Computed values

Crystal & Symmetry & Case & measured & Method & Result \\
\hline
B1 cadmium telluride & - & element: Te & CdTe (F-43m): highest zone-centre phonon = 141 cm⁻¹ (Raman scattering) & r2SCAN+rVV10, harmonic & r2SCAN-calculated lowest optical vibrational frequency at Γ (minus sign for imaginary modes) 78 cm^-1; max. phonon frequency at q = 0 (r2SCAN, without NAC) 78 cm^-1; lowest cell-doubling phonon frequency (r2SCAN, negative if imaginary) -24 cm^-1; frequency of the most unstable phonon mode from r2SCAN (negative, or 0 if all modes are stable) -24 cm^-1; maximum phonon wavenumber at the r2SCAN level 130 cm^-1 \\
CsVF3 & Pm-3m & - & - & harmonic phonons (r2SCAN, with PBEsol+U's Born charges) & r2SCAN-calculated lowest optical vibrational frequency at Γ (minus sign for imaginary modes) 125 cm^-1; max. phonon frequency at q = 0 (r2SCAN, without NAC) 355 cm^-1; lowest cell-doubling phonon frequency (r2SCAN, negative if imaginary) 77 cm^-1; frequency of the most unstable phonon mode from r2SCAN (negative, or 0 if all modes are stable) 0 cm^-1; maximum phonon wavenumber at the r2SCAN level 453 cm^-1; ⟨ω_ph⟩ (r2SCAN) 220 cm^-1 \\
Al2B5 & C2/m & - & - & r2SCAN, harmonic & r2SCAN-calculated lowest optical vibrational frequency at Γ (minus sign for imaginary modes) 236 cm^-1; max. phonon frequency at q = 0 (r2SCAN, without NAC) 947 cm^-1; lowest cell-doubling phonon frequency (r2SCAN, negative if imaginary) 168 cm^-1; frequency of the most unstable phonon mode from r2SCAN (negative, or 0 if all modes are stable) 0 cm^-1; maximum phonon wavenumber at the r2SCAN level 979 cm^-1; ⟨ω_ph⟩ (r2SCAN) 540 cm^-1 \\
1T-tantalum diselenide & - & - & - & r2SCAN+rVV10, harmonic & r2SCAN-calculated lowest optical vibrational frequency at Γ (minus sign for imaginary modes) 153 cm^-1; max. phonon frequency at q = 0 (r2SCAN, without NAC) 268 cm^-1; lowest cell-doubling phonon frequency (r2SCAN, negative if imaginary) 22 cm^-1; largest imaginary phonon frequency from dispersion-corrected r2SCAN (given as negative, 0 if none) -66 cm^-1; maximum phonon wavenumber at the r2SCAN level 273 cm^-1 \\
GeNb & Pnma & - & - & r2SCAN, harmonic & r2SCAN-calculated lowest optical vibrational frequency at Γ (minus sign for imaginary modes) 91 cm^-1; max. phonon frequency at q = 0 (r2SCAN, without NAC) 271 cm^-1; lowest cell-doubling phonon frequency (r2SCAN, negative if imaginary) 57 cm^-1; frequency of the most unstable phonon mode from r2SCAN (negative, or 0 if all modes are stable) 0 cm^-1; maximum phonon wavenumber at the r2SCAN level 271 cm^-1; ⟨ω_ph⟩ (r2SCAN) 159 cm^-1 \\
Cs2H3Rb & P-3m1 & element: H & - & r2SCAN, harmonic & r2SCAN-calculated lowest optical vibrational frequency at Γ (minus sign for imaginary modes) 35 cm^-1; max. phonon frequency at q = 0 (r2SCAN, without NAC) 724 cm^-1; lowest cell-doubling phonon frequency (r2SCAN, negative if imaginary) 22 cm^-1; frequency of the most unstable phonon mode from r2SCAN (negative, or 0 if all modes are stable) 0 cm^-1; maximum phonon wavenumber at the r2SCAN level 727 cm^-1; ⟨ω_ph⟩ (r2SCAN) 289 cm^-1 \\
AlBeO6ScTi & Pna21 & - & - & r2SCAN, harmonic & r2SCAN-calculated lowest optical vibrational frequency at Γ (minus sign for imaginary modes) 134 cm^-1; max. phonon frequency at q = 0 (r2SCAN, without NAC) 863 cm^-1; lowest cell-doubling phonon frequency (r2SCAN, negative if imaginary) 82 cm^-1; frequency of the most unstable phonon mode from r2SCAN (negative, or 0 if all modes are stable) 0 cm^-1; maximum phonon wavenumber at the r2SCAN level 961 cm^-1; ⟨ω_ph⟩ (r2SCAN) 457 cm^-1 \\
α-tungsten monoboride & - & - & - & r2SCAN, harmonic & r2SCAN-calculated lowest optical vibrational frequency at Γ (minus sign for imaginary modes) 126 cm^-1; max. phonon frequency at q = 0 (r2SCAN, without NAC) 647 cm^-1; lowest cell-doubling phonon frequency (r2SCAN, negative if imaginary) 71 cm^-1; frequency of the most unstable phonon mode from r2SCAN (negative, or 0 if all modes are stable) 0 cm^-1; maximum phonon wavenumber at the r2SCAN level 695 cm^-1; ⟨ω_ph⟩ (r2SCAN) 369 cm^-1 \\